{"formula": "Ca3FeRuS8", "sg": "R3m", "xc": "PBEsol+DMFT", "maximum PM-phase persistent d-shell moment [Bohr magnetons]": 3.348, "largest equal-time local magnetic moment of any d shell [Bohr magnetons]": 3.558}
{"formula": "AuInO2", "sg": "R-3m", "case": "on the lattice of AgInO2", "xc": "PBEsol", "lowest optical phonon frequency at Γ (imaginary shown as negative) [cm-1]": 94.78}
{"formula": "Pd8Si2Bi", "sg": "C2/m", "xc": "SevenNet-0 (machine-learned potential)", "remark": "doubtful: it relaxed to a cell whose proportions differ from the given one's by over 8%", "shear modulus (VRH average) [GPa]": 27.84, "E_VRH [GPa]": 77.41, "VRH Poisson's ratio": 0.390, "longitudinal acoustic velocity (polycrystalline average) [km s⁻¹]": 3.869, "polycrystalline transverse sound velocity [km s⁻¹]": 1.642, "elastic Debye temperature θD [K]": 217.9}
{"formula": "ZrRh4Ga3", "sg": "R-3m", "case": "+1% biaxial strain in the (0001) plane", "xc": "PBEsol", "volume per atom [Å^3/atom]": 14.5}
{"formula": "CaFeOS", "sg": "Cmc2_1", "xc": "HSE06", "max. atomic spin moment ms [Bohr magnetons]": 3.465}
{"formula": "KBiTi2O6", "sg": "R3", "xc": "MACE-MPA-0 (machine-learned potential)", "volume per atom [Å^3/atom]": 12.7}
{"formula": "Ba4NiNbO8", "sg": "Cmmm", "xc": "PBEsol+DMFT", "maximum PM-phase persistent d-shell moment [Bohr magnetons]": 1.037, "largest equal-time local magnetic moment of any d shell [Bohr magnetons]": 1.388}
{"formula": "BiInS3", "sg": "R3m", "experiment": "BiInS3 (Pnma): band gap 1.3 eV (film, 500 nm, optical absorption)", "xc": "rVV10", "calculated E_gap [eV]": 0.96}
{"formula": "RhMnNi2Se8", "sg": "C2/m", "case": "external pressure of 1 GPa", "xc": "r²SCAN", "remark": "not the ground state", "density of electronic states g(E) within roughly 0.4 eV on either side of the Fermi level [states/eV per atom]": 0.355, "spin polarization near EF [%]": 7.35, "max. atomic spin moment ms [Bohr magnetons]": 3.293}
{"formula": "GeH3Cl", "sg": "Cmc2_1", "case": "external pressure of 1 GPa", "xc": "DD-r²SCANH", "calculated E_gap [eV]": 7.63}
{"formula": "Al4ZrGeS10", "sg": "Amm2", "case": "biaxial ε∥ = +0.5%, (100) plane", "xc": "MN12-SX", "calculated E_gap [eV]": 1.25}
{"formula": "In4Te2SeS", "sg": "R3m", "case": "biaxial ε∥ = +1.5%, (0001) plane", "xc": "vdW-DF3-opt1", "volume per atom [Å^3/atom]": 31.6}
{"formula": "ScIn3S6", "sg": "R32", "case": "R32 chemical order, 38% hetero-pairs", "xc": "PBEsol", "energy relative to the R3 ordering [meV/atom]": -0.342}
{"formula": "Nb2MoWSe8", "sg": "Pm", "case": "under biaxial strain of +2% in the (001) plane, other dimensions fixed", "xc": "LDA", "remark": "doubtful: the cells may differ in a second way, such as a distortion that only some of them made, so their differences needn't come from the stated change", "density of electronic states g(E) within roughly 0.4 eV on either side of the Fermi level [states/eV per atom]": 0.423}
{"formula": "SrMgCoGa2", "sg": "P4/mmm", "case": "antiferromagnetic order between adjacent (100) planes", "xc": "PBEsol", "volume per atom [Å^3/atom]": 20.2}
{"formula": "Ba2Ni2Sn", "sg": "C2/c", "xc": "PBEsol", "remark": "without LO-TO splitting", "highest phonon wavenumber at q = 0 (without LO–TO splitting) [cm-1]": 150}
{"formula": "CaIrO3-type MgGeO3", "experiment": "MgGeO3 (Pbca): optical gap 5.68 eV (polycrystal, 295 K, diffuse reflectance)", "xc": "PBEsol+D3(BJ)", "calculated E_gap [eV]": 2.95}
{"formula": "HgZnSeTe", "sg": "Cc", "xc": "Stillinger-Weber (force field)", "remark": "without LO-TO splitting", "highest phonon wavenumber at q = 0 (without LO–TO splitting) [cm-1]": 307}
{"formula": "KAg3ZnC6N6", "sg": "P312", "xc": "SevenNet-0 (machine-learned potential)", "elastic tensor component C44 [GPa]": 4.37, "VRH Poisson's ratio": 0.406, "longitudinal acoustic velocity (polycrystalline average) [km s⁻¹]": 3.402, "polycrystalline transverse sound velocity [km s⁻¹]": 1.350, "elastic Debye temperature θD [K]": 167.3}
{"formula": "ordered In0.5Ga0.5Se", "sg": "R-3m", "xc": "PET-OMat-S (machine-learned potential)", "energy relative to the P4/mmm ordering [meV/atom]": -24.23}
{"formula": "Hf2Zr2Se7Te", "sg": "Pm", "xc": "r²SCAN+D3(BJ)", "volume per atom [Å^3/atom]": 26.1}
{"formula": "Sb2InSn", "sg": "P4/mmm", "case": "-3% biaxial strain in the (001) plane", "xc": "LDA", "remark": "doubtful: the k-mesh, or the interpolation on it, may be too coarse", "density of electronic states g(E) within roughly 0.2 eV on either side of the Fermi level [states/eV per atom]": 0.498, "average electron speed at the Fermi level [10⁵ m/s]": 9.164}
{"formula": "Ba2PbWO6", "sg": "C2/m", "xc": "optB88-vdW", "bulk modulus B0 [GPa]": 108}
{"formula": "Ca3Sc2O6", "sg": "I4/mmm", "case": "same cell size and shape as Sr3Sc2O6", "xc": "LDA", "calculated direct gap Eg,dir [eV]": 2.545}
{"formula": "Zr", "sg": "Fm-3m", "xc": "AM05", "density of electronic states g(E) within roughly 0.4 eV on either side of the Fermi level [states/eV per atom]": 1.420}
{"formula": "B2 TiNi", "sg": "Pm-3m", "xc": "r²SCAN+rVV10", "remark": "doubtful", "relative total energy (P4/nmm phase taken as zero) [meV/atom]": -54.39}
{"formula": "RuZrWN2", "sg": "R3m", "xc": "SG4", "calculated E_gap [eV]": 0.00}
{"formula": "laitakarite (Bi4Se3)", "sg": "R-3m", "case": "[11-20] axis strained by +2.4%, remaining dimensions unchanged", "xc": "r²SCAN+D3(BJ)-ATM", "E_strained − E_unstrained [meV/atom]": 4.325, "uniaxial normal stress (compression negative) [GPa]": 1.818}
{"formula": "Fe6GaCd", "sg": "P4/mmm", "case": "on the lattice of Fe6GaIn", "xc": "WC", "net spin moment [μB per atom]": 1.85}
{"formula": "Mg4Mn3S6Se", "sg": "R3m", "case": "same cell size and shape as Mg4Hg3S6Se", "xc": "r²SCAN", "max. atomic spin moment ms [Bohr magnetons]": 4.491}
{"formula": "Mn5Ga2Sn", "sg": "I-4m2", "xc": "PBEsol", "remark": "not the ground state", "net spin moment [μB per atom]": 0.00}
{"formula": "Sn5STe4", "sg": "R-3m", "case": "at 2 GPa", "xc": "PBEsol", "volume per atom [Å^3/atom]": 28.3}